{"compound": "ZrMo2Te6", "space_group": "P-31m, No. 162", "method": "HISS", "computed energy gap [eV]": 0.00}
{"compound": "NbW3", "space_group": "Immm, No. 71", "system": "2 GPa", "method": "DFT (LDA)", "computed energy gap [eV]": 0.00}
{"compound": "Hf2Sn3S10", "space_group": "P-3m1, No. 164", "system": "+1.8% shear, axes [11-20] and [0001]", "method": "r2SCAN+D3(BJ)", "remark": "without LO-TO splitting", "maximum zone-center phonon frequency (no LO-TO splitting) [cm^-1]": 366}
{"compound": "tetradymite Te2Bi2S", "method": "BEEF-vdW", "E_form [eV per atom]": -0.32}
{"compound": "MoVP", "space_group": "P-62m, No. 189", "method": "HISS", "mean density of states in a window of roughly ±0.2 eV centred on EF [states/eV per atom]": 0.430}
{"compound": "MgLaSn2", "space_group": "P4/mmm, No. 123", "method": "DFT (r2SCAN)", "computed energy gap [eV]": 0.00}
{"compound": "Zr2SSe2Te", "space_group": "Pm, No. 6", "system": "+2.4% uniaxial strain parallel to [001]", "method": "r2SCAN+rVV10", "remark": "doubtful: the gap is so narrow that the bands may be crossed or inverted", "computed energy gap [eV]": 0.07}
{"compound": "LaPdCuZn", "space_group": "R3m, No. 160", "system": "(11-20) plane strained biaxially by -3.6%", "method": "DFT (PBEsol)", "minimum optical phonon frequency ω_min at the Γ point (imaginary modes negative) [cm^-1]": 83.85}
{"compound": "Nb2S5", "space_group": "C2/m, No. 12", "method": "DFT (r2SCAN)", "E_form [eV per atom]": -0.80}
{"compound": "Ga5P2As2Sb", "space_group": "I-4m2", "method": "DFT (r2SCAN)", "volume [Å³/atom]": 22.8}
{"compound": "KLuO2", "space_group": "P63/mmc", "method": "DFT (r2SCAN)", "E_form [eV per atom]": -3.02}
{"compound": "Zr2VAl3", "space_group": "R-3m, No. 166", "system": "+2.4% strain along the [0001] axis, no transverse cell relaxation", "method": "DFT (r2SCAN)", "computed energy gap [eV]": 0.00}
{"compound": "chalcopyrite AgInSe2", "space_group": "I-42d", "system": "-1.5% uniaxial strain along [110]", "method": "DFT (PBEsol)", "remark": "without LO-TO splitting", "maximum zone-center phonon frequency (no LO-TO splitting) [cm^-1]": 204, "expt.": "unstrained AgInSe2 (I-42d): highest zone-centre phonon 219 cm⁻¹ (single crystal, polarised far-infrared reflectivity at room temperature)"}
{"compound": "Na2LiI3Br6", "space_group": "C2/m, No. 12", "method": "DFT (PBEsol)", "volume [Å³/atom]": 34.5}
{"compound": "Sc4Mo4Sn3Ge", "space_group": "I4mm", "method": "hybrid DFT (HSE06)", "mean density of states in a window of roughly ±0.4 eV centred on EF [states/eV per atom]": 0.563}
{"compound": "B19 VPt", "method": "mBEEF", "E_form [eV per atom]": -0.71}
{"compound": "stannite-type Cu2HgGeS4", "system": "-0.75% uniaxial strain parallel to [110]", "method": "DFT (PBEsol)", "remark": "without LO-TO splitting", "maximum zone-center phonon frequency (no LO-TO splitting) [cm^-1]": 369}
{"compound": "TiSTe", "space_group": "P6_3mc, No. 186", "method": "r2SCAN+rVV10", "single-crystal elastic constant C33 [GPa]": 39.07, "single-crystal elastic constant C44 [GPa]": 9.98, "ν_VRH": 0.242}
{"compound": "Y2ZrN3", "space_group": "P-3m1, No. 164", "system": "4 GPa", "method": "DFT (PBEsol)", "mean density of states in a window of roughly ±0.2 eV centred on EF [states/eV per atom]": 0.186}
{"compound": "cubic InN", "system": "5 GPa", "method": "LAK", "computed direct gap Eg,dir [eV]": 0.185, "expt.": "InN (zincblende, F-43m) at ambient pressure: band gap 0.61 eV (direct)"}
{"compound": "InTaO4", "space_group": "Cmmm, No. 65", "method": "DFT (PBEsol)", "computed energy gap [eV]": 2.50}
{"compound": "HfVWSi6", "space_group": "Fmm2, No. 42", "method": "optB88-vdW", "computed energy gap [eV]": 0.00}
{"compound": "AgBiOSe", "space_group": "P4/nmm, No. 129", "method": "SevenNet-l3i5+D3(BJ) (machine-learned potential)", "single-crystal elastic constant C44 [GPa]": 19.48, "ν_VRH": 0.356, "polycrystalline longitudinal sound velocity [km/s]": 3.564, "speed of sound (shear waves, polycrystal) [km/s]": 1.685, "Debye temperature ΘD from the average sound velocity [K]": 212.8}
{"compound": "CaLaCoCu", "space_group": "C2, No. 5", "method": "vdW-DF3-opt2", "volume [Å³/atom]": 21.9}